| Formula | Space group | System | Theory | Remark | Result | experiment |
|---|---|---|---|---|---|---|
| Rh₂CuIn₃ | Cmmm, #65 | - | r²SCAN | without LO-TO splitting | highest zone-center phonon 197 cm-1 | - |
| monoclinic WO₃ | P2₁/c, #14 | +3% uniaxial strain along [010], other dimensions held | GGA-PBEsol | - | lowest optical phonon at the zone centre (negative if imaginary) 48.67 cm⁻¹ | - |
| Sn₂Cd₂SeTe₃ | Pm, #6 | - | GGA-PBEsol | - | formation energy -0.3 eV/atom | - |
| rutile VO₂ | P4₂/mnm, #136 | +0.75% biaxial strain in the (110) plane | SevenNet-0 (machine-learned potential) | - | energy relative to the unstrained cell 2.600 meV/atom; mean in-plane stress, positive in tension 2.848 GPa | - |
| Cu₂AuIn | P4/mmm, #123 | - | SCAN+rVV10 | - | density of states within about 0.2 eV of the Fermi level 0.267 states/eV per atom; mean Fermi velocity 11.35 10⁵ m/s | - |
| Cd3ZnO4 | P-43m | +0.5% biaxial strain in the (110) plane | HSE | - | calculated band gap 1.2 eV | unstrained Cd3ZnO4 (alloy, Fm-3m): optical gap = 2.8 eV |
| ScGaAl | P6̄m2, #187 | - | GGA-PBEsol | - | elastic constant C13 55.60 GPa; elastic constant C33 132.5 GPa; elastic constant C44 82.19 GPa; Drude plasma energy (mean over directions) 4.559 eV; Drude plasma energy (in the basal plane) 3.733 eV; Drude plasma energy (along c) 5.871 eV | - |
| Ti4TaCo3 | P4/mmm | - | WC | - | volume 14 Å³/atom | - |
| Sc₃CPb | Pm3̄m, #221 | - | LDA | - | formation energy -0.8 eV/atom | - |
| TiAuZnGa | Pmmm, #47 | - | MS-B86bl | - | density of states within about 0.2 eV of the Fermi level 0.512 states/eV per atom; mean Fermi velocity 4.886 10⁵ m/s | - |
| Cs₂HgPbCl₆ | Fm3̄m, #225 | - | GGA-PBEsol | - | electron effective mass 0.27 m_e | - |
| Rh₂Ni₃ | Immm, #71 | -1.5% biaxial strain in the (100) plane | MS-PBEl | - | magnetic moment 0.8 μB/atom | - |
| Ti₂TaW₅ | C2/m, #12 | +1.5% biaxial strain in the (001) plane | LDA | - | density of states within about 0.2 eV of the Fermi level 0.907 states/eV per atom | - |
| ZnTlAlSeTe3 | P1 | - | GGA-PBEsol | without LO-TO splitting | highest zone-center phonon 331 cm-1 | - |
| Tl₄SbBi₃ | P4̄3m, #215 | - | GGA-PBEsol | without LO-TO splitting | highest zone-center phonon 130 cm-1 | - |
| ScMoCr₄ | F4̄3m, #216 | - | vdW-DF2 | - | density of states within about 0.2 eV of the Fermi level 0.708 states/eV per atom | - |
| In5P2As2Sb | I-4m2 | - | PET-OMAD-S (machine-learned potential) | - | shear modulus (Hill average) 24.69 GPa; Young's modulus (Hill average) 64.35 GPa; elastic constant C11 92.28 GPa; elastic constant C12 27.27 GPa; elastic constant C13 44.28 GPa; elastic constant C33 74.38 GPa | - |
| GaAl₆Sb₄As₃ | R3m, #160 | - | SevenNet-0 (machine-learned potential) | - | bulk modulus 53 GPa | - |
| In3AsO4 | P63 | - | GGA-PBEsol | - | volume 19 Å³/atom | - |
| RuNi3Al4 | P4/mmm | - | HSE | without LO-TO splitting | highest zone-center phonon 428 cm-1 | - |
| ZnTe | F4̄3m, #216 | +3% shear strain between [110] and [001] | RS-DDH | - | calculated smallest direct gap 2.024 eV | unstrained ZnTe (zincblende, F-43m): band gap = 2.3 eV |
| Ca₄AsSbO | I4mm, #107 | - | r²SCAN | without LO-TO splitting | highest zone-center phonon 379 cm-1 | - |
| GaAlB₂N₄ | R3m, #160 | +0.5% biaxial strain in the (0001) plane | PET-OMAD-S (machine-learned potential) | - | mean lattice thermal conductivity at 300 K 28.79 W/(m K); lattice thermal conductivity across the c axis at 300 K 34.86 W/(m K); mean lattice thermal conductivity at 300 K with a single isotope of each element 29.75 W/(m K) | - |
| PtAu₂ | C2/m, #12 | +2.4% uniaxial strain along [100] | EAM (force field) | - | volume 17 Å³/atom | - |
| BaPtInSn₂ | Imm2, #44 | +1.6% biaxial strain in the (001) plane, other dimensions held | PET-OMAD-S (machine-learned potential) | - | lowest optical phonon at the zone centre (negative if imaginary) 49.19 cm⁻¹ | - |
| Sr₂MgSb₂ | Cmc2₁, #36 | -2.4% uniaxial strain along [001] | HSE | without LO-TO splitting | highest zone-center phonon 252 cm-1 | - |
| Sn2TiSe4Te2 | C2/m | at 6 GPa | r2SCAN+D3(BJ) | without LO-TO splitting | highest zone-center phonon 276 cm-1 | - |
| CdHgZn₂S₄ | P4̄2m, #111 | - | GGA-PBEsol | doubtful | mean electronic relative permittivity 7.200; long-wavelength refractive index (mean over directions) 2.683 | - |
| CuAgZnTiS₄ | I4̄, #82 | - | HSE | - | electron effective mass 1.40 m_e | - |
| ZrNbMoPd | F4̄3m, #216 | - | TM | - | formation energy -0.2 eV/atom | - |
| VAu5 | P4/mmm | - | HSE | not the ground state; doubtful | lowest optical phonon at the zone centre (negative if imaginary) 36.59 cm⁻¹ | - |
| TiSnTe4 | P3m1 | - | HSE06+D3(BJ) | - | volume 28 Å³/atom | - |